DFT results

CrPtAu (space group P4mm) / PBE / volume 15.6 Å³/atom
BaLa3Cu4O12 (space group Im-3) / r2SCAN / volume 11.6 Å³/atom
NaCaMnO4 (space group Imma) / r2SCAN+U / volume 12.5 Å³/atom
W2NCl8 (space group P-1) / r2SCAN+U+rVV10 / volume 24.4 Å³/atom
cotunnite-type ThO2 / HSE06 / volume 13.6 Å³/atom; vs measured: ThO2 (Fm-3m): volume 14.63 Å³/atom (diffraction)
Rb2HfSb2 (space group Ibam) / PBE / volume 44.0 Å³/atom
V5Si3C (space group P63/mcm) / r2SCAN / volume 11.8 Å³/atom
TlGeTe3 (space group R-3) / r2SCAN+rVV10 / volume 32.3 Å³/atom
KFeTe2 (space group I-4m2) / r2SCAN+rVV10 / volume 31.3 Å³/atom
KNaZnGe (space group Pmmn) / r2SCAN+rVV10 / volume 26.6 Å³/atom
Ca2CuO3 (space group Immm) / HSE06 / volume 12.5 Å³/atom; vs measured: volume 12.56 Å³/atom (diffraction)
Na2CdSe2 (space group C2/c) / HSE06 / volume 27.6 Å³/atom
rhombohedral Sb2Te3 (space group R-3m) / r2SCAN+rVV10 / volume 32.8 Å³/atom; vs measured: volume 31.24 Å³/atom (diffraction)
Ca2BN5 (space group R-3m) / PBE / volume 15.8 Å³/atom
LiBaF3 (space group Pm-3m) / HSE06 / volume 12.8 Å³/atom
Zr2V3Co (space group R-3m) / r2SCAN / volume 15.8 Å³/atom